compound	symmetry	case	theory	remark	net magnetization [Bohr magnetons per atom]	experimental value
GaPtIrFe	F-43m	-	DFT-r2SCAN	-	0.93	-
Fe3Ge	Fm-3m	-	DFT-PBEsol	-	1.28	saturation moment per atom = 1.323 μB (saturation magnetisation)
Ti2TaHfO8	C2/m	under biaxial strain of +4.5% in the (001) plane, other dimensions fixed	DFT-HSE06	-	0.08	-
NpSO5	-	sheet, +1.2% biaxial strain in its plane	N12	-	0.14	-
InMoMg2O6	R3	-1% (0001) biaxial strain	DFT-r2SCAN	-	0.10	-
MnRb2Cl6	Fm-3m	up-up-down-down antiferromagnetic order	PBEsol+U	-	0.00	-
ordered MoTaS1.5Te2.5	P3m1	-	DFT-r2SCAN	-	0.12	-
AlNdSi2	P-3m1	under biaxial strain of +2.4% in the (0001) plane, other dimensions fixed	GAM	-	0.95	-
Al5CoPt4	P4/mmm	using the Rh4CoAl5 cell parameters	r2SCAN+rVV10	-	0.08	-
FeRb3O4	I4/mmm	using the K3FeO4 cell parameters	DFT-HSE06	doubtful: two programs disagree under PBEsol	0.62	-
Al4Ir2Mn	R-3m	-	vdW-DF-cx	-	0.44	-
Ni6RhCr	Fmmm	-	DFT-PBEsol	-	0.00	-
PdCr2Te6	P-31m	at 2 GPa	DFT-PBEsol	-	0.56	-
Ir3Fe	Pm-3m	+1.5% (111) biaxial strain	BEEF-vdW	-	0.00	-
LaCmBr3Cl3	P-6	+3% [11-20] uniaxial strain	DFT-PBEsol	-	0.88	-
Ag3Co6Ru	P3m1	+2.4% [1-100] uniaxial strain	DFT-HSE06	-	1.43	-
titanium tritelluride	P4/mmm	-2% (110) biaxial strain	DFT-r2SCAN	-	0.52	-
SnCo2Fe	P4/mmm	+1.6% (001) biaxial strain	PBEsol+SOC	-	1.34	SnCo2Fe (Fm-3m): saturation moment per atom = 1.295 μB (film, 5 K, magnetometry)
CrAgTeF2	P4/mmm	uud state	DFT-HSE06	-	0.26	-
VNbHfTe6	P3m1	-	DFT-HSE06	-	0.24	-
TiHf2O5	Cmc21	at 6 GPa	DFT-r2SCAN	-	0.25	-
VPd5	Cmmm	-2.4% biaxial strain in the (100) plane	DFT-PBEsol	-	0.07	-
C6H18Cr2N12	R-3	-1.6% [1-100] uniaxial strain	rVV10	-	0.16	-
Cs2RbMnO4	Imm2	spins up-up-down	TASK	-	0.08	-
Co2Pt	Cmcm	spins 90° spiral	WC	-	0.00	-
Cu3Co5	R-3m	-	DFT-r2SCAN	-	1.14	-
Cu2Mn	Pnma	-	DFT-PBEsol	-	0.00	-
Ni4Ag5	I4/mmm	-	DFT-r2SCAN	-	0.26	-
CoPt2TiGe2	P-6m2	-	DFT-r2SCAN	-	0.37	-
VNb3Se8	P-6m2	-	DFT (LDA)	-	0.05	-
ordered SrCuCrTe0.5S2.5	Pm	-	mBJ	-	0.50	-
TaFeCa2O6	P4/mmm	-	DFT-HSE06	-	0.50	-